First-principles data

## zinc-blende GeC in F-43m
r2SCAN meta-GGA results
cell volume per atom: 11.9 A^3/atom

## ScInAl in P-6m2, #187
r2SCAN meta-GGA results
cell volume per atom: 20.3 A^3/atom

## Cr3Si-type V3Pt
HSE06 hybrid DFT results
cell volume per atom: 13.5 A^3/atom
measured: volume 13.95 Å³/atom (diffraction)

## Ta2Nb3Mo in Amm2, #38
GGA-PBEsol results
cell volume per atom: 17.1 A^3/atom